First-principles data

Within r2SCAN+rVV10 shifted to the HSE06 gap, Cs2CoVSe4 (Fddd) is found to have a refractive index at long wavelengths of 2.55, an electronic permittivity of 6.50, a refractive index at 589 nm of 2.57, a birefringence at long wavelengths of 0.689, a birefringence at 589 nm of 0.206 and an onset of direct absorption at 1 per μm of 1.06 eV.

C<sub>14</sub>H<sub>13</sub>NO (Pc, no. 7) was studied in r2SCAN+rVV10 shifted to the HSE06 gap, where its refractive index at long wavelengths equals 1.95, its electronic permittivity equals 3.82, its refractive index at 589 nm equals 2.12, its birefringence at long wavelengths equals 0.734, its birefringence at 589 nm equals 1.033 and its onset of direct absorption at 1 per μm equals 3.14 eV.

Within r2SCAN+rVV10 shifted to the HSE06 gap, Fr<sub>2</sub>Sb<sub>3</sub> (Fmmm, no. 69) is found to have a refractive index at long wavelengths of 3.03, an electronic permittivity of 9.18, a refractive index at 589 nm of 2.55, a birefringence at long wavelengths of 1.085, a birefringence at 589 nm of 0.228 and an onset of direct absorption at 1 per μm of 0.78 eV.

Within r2SCAN+U+rVV10 shifted to the HSE06 gap, TiInPbI<sub>6</sub> (P1, no. 1) is found to have a refractive index at long wavelengths of 2.43, an electronic permittivity of 5.89, a refractive index at 589 nm of 2.85, a birefringence at long wavelengths of 0.158, a birefringence at 589 nm of 0.430 and an onset of direct absorption at 1 per μm of 1.99 eV.

Within r2SCAN+rVV10 shifted to the HSE06 gap, Cs2RhBr5 (I4mm) is found to have a refractive index at long wavelengths of 1.92, an electronic permittivity of 3.68, a refractive index at 589 nm of 2.11, a birefringence at long wavelengths of 0.145, a birefringence at 589 nm of 0.300 and an onset of direct absorption at 1 per μm of 2.14 eV.

Ti<sub>2</sub>InKO<sub>6</sub> (C2/c, no. 15) was studied in r2SCAN shifted to the HSE06 gap, where its refractive index at long wavelengths equals 1.89, its electronic permittivity equals 3.59, its refractive index at 589 nm equals 1.93, its birefringence at long wavelengths equals 0.065, its birefringence at 589 nm equals 0.071 and its Abbe number equals 33.

Lu2Te5O13 (P-1) was studied in r2SCAN+rVV10 shifted to the HSE06 gap, where its refractive index at long wavelengths equals 2.10, its electronic permittivity equals 4.42, its refractive index at 589 nm equals 2.16, its birefringence at long wavelengths equals 0.056, its birefringence at 589 nm equals 0.064 and its Abbe number equals 25.

RaEuCl4 (P4/mmm) was studied in r2SCAN+rVV10 shifted to the HSE06 gap, where its refractive index at long wavelengths equals 1.69, its electronic permittivity equals 2.86, its refractive index at 589 nm equals 1.71, its birefringence at long wavelengths equals 0.005, its birefringence at 589 nm equals 0.006 and its Abbe number equals 42.

Within r2SCAN+rVV10 shifted to the HSE06 gap, Rb2CaCdBr6 (P21/c, no. 14) is found to have a refractive index at long wavelengths of 1.79, an electronic permittivity of 3.21, a refractive index at 589 nm of 1.83, a birefringence at long wavelengths of 0.003, a birefringence at 589 nm of 0.003 and a Abbe number of 30.

Bi2CuMnO6 (C2) was studied in r2SCAN+U shifted to the HSE06 gap, where its refractive index at long wavelengths equals 2.69, its electronic permittivity equals 7.21, its refractive index at 589 nm equals 2.96, its birefringence at long wavelengths equals 0.182, its birefringence at 589 nm equals 0.325 and its onset of direct absorption at 1 per μm equals 2.42 eV.

Within r2SCAN+rVV10 shifted to the HSE06 gap, C<sub>10</sub>H<sub>12</sub>CuN<sub>2</sub>O<sub>8</sub>S<sub>2</sub> (P2<sub>1</sub>/c, no. 14) is found to have a refractive index at long wavelengths of 1.67, an electronic permittivity of 2.78, a refractive index at 589 nm of 1.69, a birefringence at long wavelengths of 0.156, a birefringence at 589 nm of 0.167 and a Abbe number of 47.

Measurements on CsHgNO3Cl2 (P63/mmc) find a size of the birefringence of 0.145 (at 546 nm). CsHgNO<sub>3</sub>Cl<sub>2</sub> (P6<sub>3</sub>/mmc, no. 194) was studied in r2SCAN shifted to the HSE06 gap, where its refractive index at long wavelengths equals 1.70, its electronic permittivity equals 2.89, its refractive index at 589 nm equals 1.72, its birefringence at long wavelengths equals 0.049, its birefringence at 589 nm equals 0.053 and its Abbe number equals 43.